First-principles data

Within PBEsol, BeZn2Se2Te in P3m1 (+1.5% biaxial strain in the (10-10) plane) is found to have a hole mass (harmonic mean over directions) of 0.285 m_e, an energy relative to the unstrained cell of 3.540 meV/atom and a mean in-plane stress, positive in tension of 1.746 GPa.

Within HSE06, akimotoite (magnesium metasilicate) (under uniaxial strain of -1.5% in the [11̄00] direction) is found to have a volume of 8.7 Å³/atom. Experimentally, unstrained MgSiO3 (R-3) has a volume of 8.75 Å³/atom (diffraction).

Within PET-OMat-S (machine-learned potential), ScIrNiGa in #186 is found to have an elastic constant C44 of 41.65 GPa, a Poisson's ratio (Hill average) of 0.348, a longitudinal speed of sound in a polycrystal of 4.514 km/s, a transverse speed of sound in a polycrystal of 2.180 km/s and an elastic Debye temperature of 290.5 K.

C₄H₈N₁₀O₈ in #2 was studied in HSE06+D3(BJ) (remark: without LO-TO splitting), where its top optical phonon equals 3464 cm-1.

Sr₂Ir₄InGe₃ in #115 (constrained to the Ca₂Ir₄InGe₃ lattice) was studied in HSE06, where its density of states within about 0.2 eV of the Fermi level equals 0.346 states/eV per atom.

ZrSnO4 in I41md was studied in r2SCAN50, where its calculated band gap equals 7.64 eV.

Zr₂S₃Se in #12 was studied in BEEF-vdW, where its calculated band gap equals 0.58 eV.

Within r2SCAN, Ba₃SrFe₂O₉ in #164 is found to have a lowest optical phonon at the zone centre (negative if imaginary) of -223.0 cm⁻¹.

BaCaGeS4 in P21/m was studied in DSH, where its calculated smallest direct gap equals 4.366 eV and its median energy of the optical transitions equals 8.325 eV.

Within SCAN, TaNb₃As₂P₂ in #5 (+4.5% biaxial strain parallel to (001)) is found to have a calculated band gap of 0.00 eV.

Within PBEsol, NiAg₂CuO₄ in #10 (-0.5% biaxial strain parallel to (001)) is found to have a calculated band gap of 0.00 eV.

In₅N₄P in #160 (under uniaxial strain of +2% in the [112̄0] direction) was studied in GFN1-xTB (tight binding), where its volume equals 19.2 Å³/atom.